Computed values

compound, space group, case, functional, remark, result, lab value
orthorhombic Sm-Fe-Ga compound Sm₆Fe₂Ga, No. 71, (010) facet, r²SCAN, -, vacuum work function 2.74 eV, -
NaCaOsSiO6, P21, -, HSE, -, average volume per atom 10.0 A^3/atom, -
tetragonal bismuth selenide (Bi₄Se₅), No. 123, -, r2SCAN+rVV10, -, average volume per atom 28.8 A^3/atom, -
monoclinic N₄O₃S₄, No. 14, -, rev-vdW-DF2, -, theoretical density 2.19 g/cm^3, -
HfMn2B4, Immm, -, r²SCAN, -, bulk modulus K 222 GPa, -
hexagonal ruthenium carbide (Ru₇C), No. 187, no spin, r²SCAN, -, formation energy 0.15 eV atom⁻¹, -
orthorhombic Mg₅N₂Te₂, No. 74, -, r2SCAN+rVV10, -, formation energy -0.86 eV atom⁻¹, -
monoclinic zirconia, No. 14, (111) facet, r²SCAN, -, surface energy γ 1.35 J/m2, "ZrO2 (monoclinic, P21/c): mean surface energy = 3.4 J/m² (surface enthalpy, anhydrous surface, averaged over facets, calorimetry on nanoparticles)"
TiNb2O4, R-3m, -, r2SCAN+U, -, average volume per atom 13.5 A^3/atom, -
tetragonal zinc iron aluminum telluride (Zn₃Fe₂Al₄Te₁₂), No. 121, -, r²SCAN, -, average volume per atom 30.5 A^3/atom, -
ReN, Pm-3m, -, r²SCAN, -, average volume per atom 11.0 A^3/atom, -
tetragonal Nb-Mn compound NbMn₂, No. 139, "double counting: fixed, bands: r2scan, kelvin: 600", r2SCAN+DMFT at 600 K with a fixed double counting, -, share of the density of states projected onto magnetic ions at the poorer gap edge in dynamical mean-field theory (0 if there is no gap or a wide band sets it) 0.00 %, -
La2SiN2S2, P-1, -, r2SCAN+rVV10, -, average volume per atom 21.2 A^3/atom, -
tetragonal calcium palladium silicide (CaPd₄Si₂), No. 136, -, r²SCAN, -, G 47 GPa; E 127 GPa, -
triclinic copper tin oxide (Cu₂Sn₂O₅), No. 1, -, r2SCAN+rVV10, the magnetic order is undecided, total magnetic moment per atom 0.01 μB per atom, -
monoclinic cadmium thallium bismuth arsenide (Cd₄TlBiAs₄), No. 10, (201) facet, r2SCAN+rVV10, -, surface energy γ 0.48 J/m2, -
TiV5Ga2, Pmmm, -, r²SCAN, -, average volume per atom 14.4 A^3/atom, -
orthorhombic yttrium nickel indium oxide (YNiInO₅), No. 55, no spin, r2SCAN+U, -, average volume per atom 11.7 A^3/atom, -
tetragonal iron diselenide, No. 113, -, r²SCAN, -, bulk modulus K 15 GPa, "FeSe2 (marcasite-type orthorhombic, Pnnm): bulk modulus = 121.6 GPa (single crystal, 300 K, single-crystal X-ray microdiffraction in diamond anvil cell)"
YMnBO5, C2/c, -, r2SCAN+U, -, theoretical density 5.02 g/cm^3; signed distance to the hull of all other phases (positive above) 60 meV per atom, -
monoclinic Be₂₃N₂₂Si₅, No. 6, -, HSE, -, calculated smallest direct gap 4.88 eV, -
monoclinic zinc aluminum oxide (Zn₂Al₂O₅), No. 12, -, r²SCAN, -, average volume per atom 9.5 A^3/atom, -
trigonal As₂BeO₆, No. 162, -, HSE, -, calculated bandgap energy 4.95 eV, -
BeTe, F-43m, -, HSE, -, calculated smallest direct gap 4.49 eV, "smallest direct gap = 4.1 eV (zinc blende, 300 K, optical reflection)"
tetragonal bismuth titanium nitride (BiTi₁₁N₁₁), No. 129, -, r²SCAN, -, theoretical density 6.05 g/cm^3; signed distance to the hull of all other phases (positive above) 38 meV per atom; atomisation energy per atom 6.45 eV atom⁻¹; DOS at E_F 0.40 per eV per atom, -
cubic iron indium nitride (Fe₃InN), No. 221, -, r²SCAN, -, total magnetic moment per atom 0.00 μB per atom, -
Nb6Mn6ZnGaSi4, P-62m, -, r²SCAN, -, theoretical density 6.99 g/cm^3; signed distance to the hull of all other phases (positive above) 43 meV per atom; atomisation energy per atom 4.95 eV atom⁻¹; DOS at E_F 0.36 per eV per atom, -
tetragonal Ba₄FMn₂O₁₀SbSc, No. 109, (112) facet, r²SCAN, may be polar, surface energy γ 1.00 J/m2, -
tetragonal ruthenium rhenium oxide (RuRe₂O₆), No. 136, "double counting: following, bands: pbesol, kelvin: 600", "PBEsol+DMFT at 600 K, paramagnetic", -, "energy gap from paramagnetic DMFT 0.0 eV; mass enhancement m*/m from DFT+DMFT 1.08; linear specific-heat coefficient γ (DMFT, per f.u.) 12.6 mJ/(mol K²); largest long-lived local moment of the paramagnet along a single axis from dynamical mean-field theory 0.14 μ_B; largest single-axis instantaneous local moment from dynamical mean-field theory 1.30 μ_B", -
trigonal Cr-Ru-Al compound Cr₂Ru₃Al, No. 164, -, r²SCAN, -, total magnetic moment per atom 0.00 μB per atom, -
Na2SiH6, P-3m1, -, r²SCAN, -, mean ΔE for complete H₂ loss 0.36 eV per molecule; total mass fraction releasable as H₂ 7.55 %, -
rhombohedral O₆SiW₂, No. 160, -, r²SCAN, -, formation energy -2.27 eV atom⁻¹, -